compound  symmetry  system  functional  remark  result  experimental value
MnCrAl2O4Cl4  Fmm2, No. 42  -  r2SCAN+rVV10  -  largest spin moment on one atom 3.297 μB  -
ordered W0.75Mo0.25S2  Cm, No. 8  -  DFT (LDA)  -  hole mass (harmonic mean over directions) 0.641 m_e  -
intermetallic Ir4Cd  R-3m, No. 166  (10-11) facet, 4.7 Å thin film  DFT-r2SCAN  -  mean distance to the nearest neighbour 2.577 Å; distance between the film's outermost nuclei 3.504 Å; shortest distance between two atoms 2.523 Å  -
InAlO3  R3m  -  DFT-PBEsol  -  volume 10.9 Å³ per atom  -
cubic niobium stannide  -  neutral Sn vacancy, Sn-rich limit, 32-atom supercell  DFT-r2SCAN  -  formation energy 4.70 eV  -
intermetallic Al2Cu  C2/m, No. 12  (0 0 1) facet, 4.5 Å thin film  DFT-PBE  -  work function 4.30 eV  -
HfZrS2Se2  P3m1  P substituting for Se (next to 3 Hf), 1 in 8  vdW-DF-cx  doubtful  net spin moment of the cell 0.029 μB; largest spin moment on one atom 0.010 μB  -
NbSn2S4Se2  P3m1, No. 156  Bi on the Se site (next to 3 Sn), sublattice concentration 1/8  PBE+D3(BJ)  -  lattice constant a 3.594 Å; lattice constant c 17.83 Å; mean distance from the doped site to its 3 nearest neighbours 3.046 Å; change in volume per atom 0.707 %  -
2H-tungsten(IV) sulfide  -  2D slab, 2-layer-thick film  HSE06@PBE  -  ionization energy 5.56 eV  WS2 (R3m): ionisation energy = 5.74 eV (film, 1 layer)
intermetallic RuNiAl2  P4/mmm, No. 123  (1 1 0) facet, 8.5 Å thin film  vdW-DF-cx  doubtful: it includes the strain energy of another functional's geometry  surface energy 2.43 J/m²  -
MgPbSeTe  R3m, No. 160  neutral Se vacancy, 28 atoms per supercell, pure elements as reference  PW91  doubtful: it includes the strain energy of another functional's geometry  formation energy 2.54 eV  -
CoNi2Si6 (cobalt nickel silicide)  P-3m1, No. 164  (10-10) facet, 13.0 Å thin film  DFT-PBEsol  -  work function 4.83 eV  -
ordered In0.5Al0.5N  R-3m, No. 166  -  DFT-PBE  -  shear modulus (Hill average) 122.5 GPa; Young's modulus (Hill average) 304.8 GPa; elastic constant C11 380.3 GPa; elastic constant C12 127.8 GPa; elastic constant C13 81.17 GPa; elastic constant C33 443.8 GPa  -
GaAl5P3Sb3  P1, No. 1  neutral Ga on the P site (next to 2 Al and 2 Ga), 24 atoms per supercell, pure elements as reference  r2SCAN+rVV10  doubtful: it includes the strain energy of another functional's geometry  formation energy 1.98 eV  -
GaAl2As2P  P3m1, No. 156  -  DFT-r2SCAN  -  lattice constant a 3.966 Å; lattice constant c 9.706 Å; density 3.825 g/cm³; mean distance to the nearest neighbour 2.413 Å; shortest distance between two atoms 2.378 Å  -
Ta2NbGe6  C222  W substituting for Ta, 1 in 8  DFT (LDA)  -  density of states within about 0.4 eV of the Fermi level 0.353 states/eV per atom  -
WMoTe4  Cm  -  DFT (LDA)  doubtful: it includes the strain energy of another functional's geometry  formation energy -0.18 eV per atom  -
Bi2SeSI2  Pmc21  -  PET-MAD-S 1.6 (machine-learned potential)  -  volume 33.9 Å³ per atom  -
Bi4Sb2Te9  C2/m, No. 12  2D slab, 2-layer-thick film  DFT-HSE06  -  calculated band gap 0.88 eV  -
3R-molybdenum(IV) sulfide  -  -  LAK  -  hole mass (harmonic mean over directions) 0.703 m_e  MoS2 (2H, P63/mmc): hole mass = 0.8 m_e (in the basal plane, 20 K, ARPES)
Li7Ag2N3 (lithium silver nitride)  R-3m, No. 166  -  DFT-PBE  -  bulk modulus 63 GPa  -
BaLaGaO4 (barium lanthanum gallium oxide)  I4mm, No. 107  (1 0 0) facet, 4.0 Å thin film  DFT-PBE  -  calculated smallest direct gap 2.584 eV  -
ordered Si0.5Ge2.5N4  I-4, No. 82  neutral Si on the Ge site (site 2 of 2), 28 atoms per supercell, pure elements as reference  optB86b-vdW  doubtful: it includes the strain energy of another functional's geometry  formation energy -2.50 eV  -
NaCl-type lutetium monobismuthide  -  (0 0 1) facet, 9.3 Å thin film  DFT-PBE  doubtful  density of states within about 0.2 eV of the Fermi level 0.122 states/eV per atom  -